{"formula": "Ba₃InS₄Cl", "sg": "I4/mcm, no. 140", "experiment": "a = 8.361, c = 14.381 Å (296 K, diffraction)", "xc": "LAK", "lattice parameter a [Å]": 8.489, "c-axis lattice parameter [Å]": 14.640}
{"formula": "sodium chloride (NaCl)", "experiment": "zone-centre TO phonon = 164 cm⁻¹ (cubic)", "xc": "SCAN", "Γ-point TO mode frequency [cm^-1]": 179}
{"formula": "LiSrBO₃", "sg": "P2₁/c, no. 14", "experiment": "LiSrBO3 (P21/c): optical gap = 5.81 eV (powder, sol-gel phosphor host, Gd-doped samples studied, diffuse reflectance)", "xc": "r²SCANh", "calculated VBM–CBM gap [eV]": 6.04}
{"formula": "magnesite (MgCO₃)", "sg": "R3̄c, no. 167", "case": "at the r2SCAN geometry", "experiment": "cohesive energy = 2725 kJ/mol (standard enthalpy of atomization)", "xc": "diffusion Monte Carlo", "cohesive energy per atom [eV atom⁻¹]": 5.71}
{"formula": "Cr2AlC MAX phase", "sg": "P63/mmc", "xc": "rVV10", "spin magnetic moment μ_S on the chromium atom [μB]": 0.53, "spin magnetic moment μ_S on the carbon atom [μB]": 0.02}
{"formula": "copper oxide (Cu₄O₃)", "sg": "I4₁/amd, no. 141", "xc": "vdW-DF3-opt2", "ΔE_f [eV atom⁻¹]": -0.61}
{"formula": "KOs2O6", "sg": "Fd-3m", "experiment": "volume = 14.25 Å³/atom (diffraction)", "xc": "DFT-PBE", "volume per atom [Å3/atom]": 14.7}
{"formula": "Al", "sg": "Fm-3m", "experiment": "volume = 16.60 Å³/atom (diffraction)", "xc": "DFT-r2SCAN", "volume per atom [Å3/atom]": 15.8}
{"formula": "delafossite CoPdO₂", "experiment": "a = 2.83, c = 17.743 Å (delafossite)", "xc": "r²SCAN+D4", "lattice parameter a [Å]": 2.817, "c-axis lattice parameter [Å]": 17.722}
{"formula": "C15 HfV₂", "sg": "Fd3̄m, no. 227", "experiment": "a = 7.37 Å (C15 (MgCu2 type), X-ray diffraction)", "xc": "DFT-PBEsol", "lattice parameter a [Å]": 7.220}
{"formula": "rock-salt CaSe", "sg": "Fm-3m", "xc": "r²SCAN+D4", "volume per atom [Å3/atom]": 25.9}
{"formula": "L12 Pd₃Sn", "sg": "Pm3̄m, no. 221", "xc": "DFT-PBE", "ΔE_f [eV atom⁻¹]": -0.50}
{"formula": "Ir-Sn compound IrSn₂", "sg": "Fm3̄m, no. 225", "experiment": "volume = 21.22 Å³/atom (diffraction)", "xc": "optB86b-vdW", "volume per atom [Å3/atom]": 21.8}
{"formula": "EuAuSb", "sg": "P63/mmc", "xc": "BLYP", "ΔE_f [eV atom⁻¹]": -0.89}
{"formula": "K₂Si₂O₅", "sg": "Cc, no. 9", "experiment": "formation enthalpy = -2508.7 kJ/mol (monoclinic, 298 K)", "xc": "PBE0", "ΔE_f [eV atom⁻¹]": -2.62}
{"formula": "Ru-In compound RuIn₃", "sg": "P4₂/mnm, no. 136", "experiment": "Debye temperature = 258 K (single crystal, calorimetric, specific heat)", "xc": "LAK", "P-wave velocity [km/s]": 4.32, "transverse elastic wave velocity [km/s]": 2.51, "T_D [K]": 287}